DFT results

formula, space group, case, functional, remark, result, lab value
Pb2TiFeO6, "P4/mmm, tetragonal", -, r2SCAN+rVV10, -, DOS near EF (about ±0.2 eV) 0.086 states/eV per atom; spin polarization P close to the Fermi level 55.66 %; max. atomic spin moment ms 3.144 Bohr magnetons, -
Sc2Ge2Se5, P-3m1, -, SevenNet-l3i5 (machine-learned potential), doubtful: it includes the strain energy of another functional's geometry, E_f -1.0 eV/atom, -
AlBNAs, "R3m, rhombohedral", same cell size and shape as AlBNP, PBEsol, -, lowest optical phonon frequency at Γ (imaginary shown as negative) 142.0 cm-1, -
CsBrF, I4/mmm, +1.5% biaxial strain in the (001) plane, HSE06@PBE, -, calculated minimum direct energy gap 3.946 eV, -
Ag2Cu3InSn2, "Pm, monoclinic", -, PBE, -, DOS near EF (about ±0.2 eV) 0.308 states/eV per atom, -
calcite-type ScBO3, "R-3c, rhombohedral", "biaxial ε∥ = +2.4%, (0001) plane", PBE, -, calculated minimum direct energy gap 4.020 eV, -
WC-type NbN, -, "biaxial ε∥ = -2.4%, (10-10) plane", PET-OMat-S (machine-learned potential), -, strain energy 29.80 meV atom⁻¹; ⟨σ∥⟩ (tension positive) -18.75 GPa, -
ordered Hg0.5Zn0.5S0.875Se0.125, "P3m1, trigonal", -, PBE, -, V/N 24 Å³ per atom, -
ordered Ga0.5Al1.5O3, "R3, rhombohedral", "biaxial ε∥ = +1.5%, (11-20) plane", PBEsol, -, lattice parameter a 4.875 Å; lattice constant c 13.32 Å; density 4.538 g cm⁻³; mean nearest-neighbour (NN) spacing 1.878 Å; min. Al–1NN distance 1.864 Å; distance from Al to its farthest first-shell neighbor 2.018 Å, -
ZnGa6SiN8, "Pm, monoclinic", -, WC, -, E_f -0.8 eV/atom, -
AgSbSeTe, P3m1, -, SevenNet-l3i5 (machine-learned potential), -, elastic modulus C44 4.48 GPa, -
Co2Cu, I4/mcm, -, LDA (VWN), -, calculated band gap 0.0 eV, -
HfSnGe2O8, "I-4, tetragonal", +0.8% uniaxial strain parallel to [001], HSE06@PBE, -, calculated band gap 4.2 eV, -
D022 VAl3, I4/mmm, +2.4% biaxial strain in the (001) plane, PBEsol, -, lowest optical phonon frequency at Γ (imaginary shown as negative) 212.5 cm-1, -
ordered MoSe0.75S1.25, "Cm, monoclinic", "(100) biaxial strain, ε∥ = -3.6%, ε⊥ = 0", r2SCAN+D3(BJ), -, harmonic average of the effective mass of holes over crystal directions 1.006 mₑ; strain energy 45.21 meV atom⁻¹; ⟨σ∥⟩ (tension positive) -11.21 GPa, -
HfVTi2O8, Cmm2, +0.5% biaxial strain in the (100) plane, optB86b-vdW, doubtful, spin polarization P close to the Fermi level 91.58 %, -
NbMo3S8, "Pmm2, orthorhombic", +3% uniaxial strain parallel to [001], r2SCAN+D3(BJ), -, distance from Nb to its farthest first-shell neighbor 2.476 Å; strain averaged over the two transverse directions -0.539 %, -
ordered KHgP0.5Sb0.5, "P-6m2, hexagonal", -, MACE-MPA-0+D3(BJ) (machine-learned potential), -, elastic modulus C44 13.85 GPa, -
RbZn4As3, "P4/mmm, tetragonal", -0.8% uniaxial strain parallel to [110], PBEsol, -, V/N 22 Å³ per atom, "unstrained RbZn4As3 (P4/mmm): volume = 22.52 Å³/atom (200 K, diffraction)"
In2GeSiO7, "Cm, monoclinic", "biaxial ε∥ = -1.5%, (001) plane", r2SCAN, -, lattice parameter a 6.557 Å; lattice constant b 8.615 Å; lattice constant c 4.896 Å; density 5.421 g cm⁻³; mean nearest-neighbour (NN) spacing 1.754 Å; min. O–1NN distance 1.602 Å, -
WO3, "Cmcm, orthorhombic", "biaxial ε∥ = +2.4%, (010) plane", PBE, -, V/N 15 Å³ per atom, unstrained WO3 (P21/c): volume = 13.24 Å³/atom (diffraction)
K6V6NiO14, "R-3, rhombohedral", -, PBE+U, -, lattice parameter a 8.198 Å; lattice constant c 18.29 Å, -
ordered In0.4Ga0.6Sb, "R3m, rhombohedral", -, MACE-MPA-0 (machine-learned potential), -, shear modulus (VRH average) 21.44 GPa; Hill Young's modulus EH 55.55 GPa; elastic modulus C11 79.14 GPa; elastic modulus C12 29.63 GPa; elastic modulus C13 25.55 GPa; elastic modulus C33 87.51 GPa, -
W2MoSi6, C222, -, PBE, -, V/N 14 Å³ per atom, -